DFT results

SrWMnP2 [I-4m2] by r2SCAN meta-GGA → nearest-neighbour bond length d(Mn–P) 2.40 Å, nearest-neighbour bond length d(W–P) 2.40 Å, nearest-neighbour bond length d(Sr–P) 3.27 Å
La2IrGe3 [P6/mmm] by r2SCAN meta-GGA → density of electronic states at εF 0.45 per eV per atom
CsRbAs [Pmma] by r2SCAN+rVV10 → Cs 5p electron count per atom (filled states) 6.0, barycentre of the filled part of the Cs 5p band referenced to the Fermi energy -9.90 eV, Rb 4p electron count per atom (filled states) 6.0, barycentre of the filled part of the Rb 4p band referenced to the Fermi energy -12.79 eV, As 4s electron count per atom (filled states) 1.8, barycentre of the filled part of the As 4s band referenced to the Fermi energy -9.46 eV
C5H4NI [Fdd2] by r2SCAN+rVV10 → cell volume per atom 13 Å³ per atom; vs experiment: volume = 13.40 Å³/atom (143 K, diffraction)
Ni₂MnSbO₆ [P1] by r2SCAN+U → Pugh ratio (K/G) 2.17, longitudinal acoustic velocity 7.02 km s⁻¹, transverse sound velocity 3.75 km s⁻¹, mean acoustic wave velocity 4.19 km s⁻¹, TD 570 K, κ_min 1.7 W/m·K
C₆H₄BO₂Cl [C2/c] by r2SCAN+rVV10 → electron band mass 2.00 m₀
Sr₂ZnO₃ [Pnma] by r2SCAN meta-GGA → hole eff. mass (c direction) 2.6 m₀, effective mass of holes in the a direction 2.9 m₀, b-axis hole mass mh,b 4.7 m₀
TlFe(AsO₄)₂ [I-4m2] by r2SCAN+U → cell volume per atom 12 Å³ per atom
VMnRu₂ [P4/mmm] by r2SCAN meta-GGA → vanadium 3d density of states at the Fermi energy per eV per vanadium atom 0.58, manganese 3d density of states at the Fermi energy per eV per manganese atom 0.35, ruthenium 4d density of states at the Fermi energy per eV per ruthenium atom 0.54
RbTlSe [P3m1] by r2SCAN+rVV10 → electron effective mass for density of states calculations 0.37 m₀, 300 K effective density of conduction-band states NC 5.6e+18 per cm³, CB1–CB2 separation 2.62 eV, effective mass of a hole (m*h) 1.1 m₀, hole DOS effective mass 3.6 m₀, effective DOS Nv (T = 300 K) 1.7e+20 per cm³
silver(I) nitrate phase II by r2SCAN meta-GGA → r2SCAN Eg w/o SOC 2.40 eV
Y₆PdS₄ [Cmcm] by r2SCAN meta-GGA → stiffness coefficient c11 145 GPa, stiffness coefficient c12 70.1 GPa, stiffness coefficient c13 45.0 GPa, stiffness coefficient c22 134 GPa, stiffness coefficient c23 55.3 GPa, stiffness coefficient c33 149 GPa